First-principles data

| Compound | Symmetry | Case | Method | Remark | Result | observed |
|---|---|---|---|---|---|---|
| MgFe(CO3)2 | R-3 | - | r2SCAN+U | without scattering by spins | r2SCAN+U phonon thermal conductivity in the a direction at 300 K from Boltzmann transport theory 10.26 W/(m·K); r2SCAN+U phonon thermal conductivity in the b direction at 300 K from the Boltzmann transport equation 9.84 W/(m·K); c-axis lattice thermal conductivity at 300 K from the Boltzmann transport equation with r2SCAN+U 9.34 W/(m·K); lattice thermal conductivity along the most conductive direction at 300 K (BTE, r2SCAN+U) 10.51 W/(m·K); average κL at 300 K without isotope scattering (r2SCAN+U, phonon BTE) 9.73 W/(m·K) | - |
| CaMgAu | Pnma | - | DFT (r2SCAN) | - | formation enthalpy -0.69 eV/atom | - |
| Zn4SeS3 | R3m | - | r2SCAN+rVV10 | - | formation enthalpy -0.93 eV/atom | - |
| ZrTiInN | P6_3mc | temperature: 300 | Boltzmann equation in the hybrid HSE06 | without scattering by electrons; metallic, and in good metals electrons carry most of the heat; the lattice part leaves out scattering by electrons, so may be too high | average lattice thermal conductivity at 300 K (HSE06) 17.2 W/(m·K); smallest eigenvalue of κ_lat (HSE06, phonon BTE, T = 300 K) 6.58 W/(m·K); lattice thermal conductivity anisotropy ratio κ_max/κ_min at 300 K (BTE, HSE06) 3.42 | - |
| BaY2ZnO5 | Pnma | - | hybrid DFT (HSE06) | - | calculated smallest direct gap 4.71 eV | - |
| FePtSbO6 | P-31c | - | r2SCAN+U | - | formation enthalpy -1.31 eV/atom | - |
| Ba5O(AsO4)3 | P6_3/m | - | r2SCAN, with HSE06's ε∞ | - | highest Γ-point phonon frequency including LO–TO splitting 854 1/cm; width of the negative-permittivity region between 770 and 1250 cm⁻¹ 47.9 1/cm | - |
| VFe | Fd-3m | - | r2SCAN, with independent particles | - | film extinction coefficient at 193 nm 2.16; n (film, λ = 193 nm) 0.90 | - |
| Y2Ni12P7 | P-6 | - | r2SCAN+rVV10 | - | net magnetic moment μ 0.00 μB per atom | - |
| Nd2RuC4 | Ibam | (010) surface | DFT (r2SCAN) | - | work function Φ 2.09 eV | - |
| TbSF | P4/nmm | - | DFT (r2SCAN) | - | modulus of rigidity 63 GPa; Young's modulus E 160 GPa | - |
| YPd4AuAl2 | I4/mmm | - | DFT (r2SCAN) | - | volume per atom 16.1 Å³ per atom | - |
| Fe3Al8(201) surface | C2/c | - | DFT (r2SCAN) | - | surface energy γ 1.54 J/m2 | - |
| chalcopyrite copper aluminium diselenide | - | temperature: 300 | Boltzmann equation in r2SCAN+rVV10 | - | r2SCAN BTE lattice thermal conductivity at 300 K, averaged over x, y and z 6.24 W/(m·K); r2SCAN BTE phonon thermal conductivity κph in the direction of poorest heat conduction at 300 K 6.14 W/(m·K); ratio of κL in the most conductive direction to that in the least conductive at 300 K (Boltzmann transport, r²SCAN) 1.05; average frequency-normalised phonon broadening at 300 K from r2SCAN including dispersion interactions 1.6 % | - |
| BaBi2O6 | P-31m | - | DFT (r2SCAN) | - | ε_inf 3.97; lowest zone-center optical phonon frequency 86 1/cm; highest Γ-point phonon frequency including LO–TO splitting 574 1/cm | - |
| In2MoO6 | P4_2/mnm | - | Boltzmann equation in the hybrid HSE06 | - | proportion of lattice thermal conductivity due to interband phonon tunnelling at 300 K (Boltzmann transport, HSE06) 11.82 %; lattice thermal conductivity anisotropy ratio κ_max/κ_min at 300 K (BTE, HSE06) 1.08; smallest eigenvalue of κ_lat (HSE06, phonon BTE, T = 300 K) 5.54 W/(m·K); average phonon broadening relative to mode frequency at 300 K from the BTE with the HSE06 hybrid functional 4.59 %; average lattice thermal conductivity at 300 K (HSE06) 5.84 W/(m·K) | - |
| KTiPSe5 | C2/m | - | perturbation theory (r2SCAN) | - | ε∞ used in AMSET 6.7 | - |
| titanium triselenide(10-3) surface | P2_1/m | - | r2SCAN+rVV10 | - | surface energy γ 0.25 J/m2 | - |
| Pd3Si | Pnma | - | DFT (r2SCAN) | - | r2SCAN plasma frequency 2.79 eV; electrical resistivity of a square nanowire 8 nm wide at 300 K (r2SCAN) 48.1 uOhm cm; phonon-limited resistivity at 77 K from the Ziman formula (r2SCAN) 4.24 uOhm cm; Drude momentum relaxation time at T = 300 K calculated with r²SCAN 26.2 fs; phonon-limited TCR at 300 K 0.360 % per K; resistivity ratio of the least conductive to the most conductive direction at the r2SCAN level 1.55 | - |
| pekovite (SrSi2B2O8) | - | - | hybrid DFT (HSE06) | - | a-axis lattice thermal conductivity at 300 K (BTE, HSE06) 5.91 W/(m·K); BTE-calculated LTC along the b axis at 300 K using HSE06 6.01 W/(m·K); κL,c (300 K, BTE, HSE06) 5.20 W/(m·K); Λ at κ_cum/κL = 0.5 (HSE06 phonon BTE, 300 K) 40.4 nm; isotopically pure mean κL at 300 K (HSE06, BTE) 5.84 W/(m·K); 4ph share of the total scattering rate of heat-carrying phonons at 300 K (HSE06 phonon BTE) 10.1 % | - |
| ScCoGe | Pnma | (101) surface | DFT (r2SCAN) | - | work function Φ 3.47 eV | - |
| BaSrY4O8 | Pmc21 | - | DFT (r2SCAN) | - | volume per atom 15.1 Å³ per atom | - |
| Zn3In2O6 | R3m | - | DFT (r2SCAN) | - | volumetric mass density 6.19 g/cm³; E_hull (compound itself excluded from the hull) 84 meV/atom; crystal binding energy relative to isolated atoms 4.04 eV/atom | - |
| NpIn3 | Pm-3m | - | DFT (r2SCAN) | - | largest site-resolved magnetic moment 3.84 μ_B; net magnetization 0.00 T; spin polarization ratio at the Fermi energy (absolute value) 0.00 % | ordered moment = 1.5 μB (for Np, 4 K, Mössbauer spectroscopy) |